Computed values

monoclinic CuAcF6 (space group #12)
functional: r2SCAN+rVV10
max. atomic spin moment ms: 1.234 μB

NaBVO4 (space group I-4)
functional: r2SCAN
max. atomic spin moment ms: 0.812 μB

trigonal ordered CdMnSe0.5Te1.5 (space group #156), keeping the Cd2Zn2SeTe3 lattice
functional: r2SCAN
max. atomic spin moment ms: 4.531 μB

trigonal Co2BaF6 (space group #162), +2.4% axial strain along [11-20] at fixed cross-section
functional: AM05+U
max. atomic spin moment ms: 2.804 μB

Ni2SiO4 spinel, ε_biax = +1.6% in the (110) plane
functional: LDA
max. atomic spin moment ms: 1.565 μB
lab value: unstrained Ni2SiO4 (Pnma): ordered moment = 2.03 μB (for Ni, 2 K, neutron powder diffraction)

cubic AlCoIrTi (space group #216), keeping the HfIrCoAl lattice
functional: LDA
remark: doubtful: the smearing may have much effect on the result
max. atomic spin moment ms: 0.766 μB

tetragonal SnMnNa2S4 (space group #82), +3% (001) biaxial strain, out-of-plane dimension fixed
functional: SCAN+rVV10
max. atomic spin moment ms: 4.400 μB

trigonal VSn3S7Te (space group #156)
functional: HSE06+D3(BJ)
max. atomic spin moment ms: 1.783 μB